DFT results

At the DFT (r2SCAN) level, Cu2Sb-type MnAlGe (110) [P4/nmm, No. 129] shows a work function of 4.10 eV.

According to DFT (r2SCAN), Th₂Tc₂C₃ (001) [C2/m, No. 12] has a work function of 3.73 eV.

At the DFT (r2SCAN) level, Ca₂As (101) [I4/mmm, No. 139] shows a work function of 2.40 eV.

According to DFT (r2SCAN), the (113) surface of MgNi2Si2 [Cmcm] (no spin) has a work function of 4.32 eV.

At the DFT (r2SCAN) level, Ca₂PtSi₂ (121) [Immm, No. 71] shows a work function of 3.08 eV.

At the DFT (r2SCAN) level, Y₂MnRu₃ (10-11) [P6₃/mmc, No. 194] shows a work function of 3.06 eV.

According to DFT (r2SCAN), MnAu (112) [P4/mmm, No. 123] has a work function of 4.14 eV.

At the DFT (r2SCAN) level, the (112) surface of Ta2Be [I4/mcm] shows a work function of 3.95 eV.

According to DFT (r2SCAN), Sc₄SnS₂ (130) [Cmcm, No. 63] has a work function of 3.56 eV.

According to DFT (r2SCAN), Fe₂Cd (100) [Fd-3m, No. 227] has a work function of 4.04 eV.

At the DFT (r2SCAN) level, MnFe₄Ga (01-1) [P-1, No. 2] shows a work function of 4.20 eV.

According to DFT (r2SCAN), Ag₆MnF₁₂ (01-12) [R-3, No. 148] has a work function of 6.51 eV.

At the DFT (r2SCAN) level, Rh (111) shows a work function of 5.14 eV. Experimentally, the (111) surface of Rh (Fm-3m) has a work function of 5.4 eV (fcc, (111) face).

At the DFT (r2SCAN) level, the (010) surface of TaMo7 [Immm] shows a work function of 4.53 eV.

According to DFT (r2SCAN), ErCoIn₅ (102) [P4/mmm, No. 123] (no spin) has a work function of 4.09 eV.

According to DFT (r2SCAN), Ca₈Y (301) [I4/mmm, No. 139] has a work function of 3.10 eV.